Calculated properties

crystal  space group  system  functional  remark  result  experimental value
polar o-HfO2 co-doped on the cation sublattice with Sc (6.25%) and Mo (3.12%)  -  0 GPa, Hf29Sc2MoO64 quasirandom supercell, single configuration  hybrid DFT (HSE06)  not checked against measurements  lattice constant a 5.249 Å; b-axis lattice parameter 5.024 Å; lattice parameter c 5.057 Å  -
zinc blende Al0.67Sc0.33N with C on 2.08% of the anion sites and O on 2.08% of the anion sites  -  stress-free, one quasi-random Al32Sc16CN46O cell  DFT-PBEsol  not checked against measurements  lattice constant a 4.535 Å  -
layered hexagonal AlN co-doped with 16.7 cat% Zn and 16.7 cat% Ti, held flat  -  pinned to the wurtzite polymorph's (0001) surface mesh, biaxial in-plane strain of +2%, cation disorder from a single Al32Zn8Ti8N48 SQS  DFT (LDA)  not checked against measurements  lattice constant a 3.205 Å; lattice parameter c 4.355 Å  -
BAs  F-43m, cubic  with an isotropic external pressure maintained at 8 GPa  DFT (r2SCAN)  -  a 4.704 Å  BAs (F-43m) at ambient pressure: a = 4.78 Å (powder X-ray diffraction)
polar o-ZrO2 co-doped on the cation sublattice with La (12.5%) and Mo (6.25%)  -  0 GPa, Zr26La4Mo2O64 quasirandom supercell, single configuration  DFT (LDA)  not checked against measurements  lattice constant a 5.279 Å; b-axis lattice parameter 5.093 Å; lattice parameter c 5.107 Å  -
(Ga, Y)-codoped AlN in the rocksalt structure (8.33% and 8.33% of cation sites, respectively)  -  0 GPa, Al40Ga4Y4N48 quasirandom supercell, single configuration  r2SCAN+rVV10  not checked against measurements  lattice constant a 4.147 Å  -
polar o-Hf0.5Zr0.5O2 co-doped on the cation sublattice with Y (6.25%) and P (6.25%)  -  0 GPa, Hf14Zr14Y2P2O64 quasirandom supercell, single configuration  r2SCAN+rVV10  not checked against measurements  lattice constant a 5.290 Å; b-axis lattice parameter 5.050 Å; lattice parameter c 5.090 Å  -
ZnS (wurtzite), Mg content 50% of cation sites  -  0 GPa, Zn24Mg24S48 quasirandom supercell, single configuration  DFT (LDA)  not checked against measurements  lattice constant a 3.857 Å; lattice parameter c 6.267 Å  -
8-formula-unit CaTiO3 perovskite supercell with 1 Cd substituted for Ca  -  unstressed, Pm symmetry, axes ordered a ≤ b ≤ c (pseudocubic)  DFT-PBEsol  not checked against measurements  a 3.796 Å; unit cell parameter b 3.803 Å; c 3.813 Å; Vf.u. 55.04 Å3  -
AlN:Ti,C (rock salt, Ti cation fraction 8.33%, C anion fraction 8.33%)  -  0 GPa, Al44Ti4C4N44 quasirandom supercell, single configuration  r2SCAN+rVV10  not checked against measurements  lattice constant a 4.072 Å  -
zb-AlN:Mg,Ge with Mg on 16.7% and Ge on 16.7% of cation sites  -  0 GPa, Al32Mg8Ge8N48 quasirandom supercell, single configuration  DFT-PBEsol  not checked against measurements  lattice constant a 4.437 Å  -
(Sr, Ti)-codoped AlN in the rocksalt structure (12.5% and 12.5% of cation sites, respectively)  -  0 GPa, Al36Sr6Ti6N48 quasirandom supercell, single configuration  DFT-PBEsol  not checked against measurements  lattice constant a 4.303 Å  -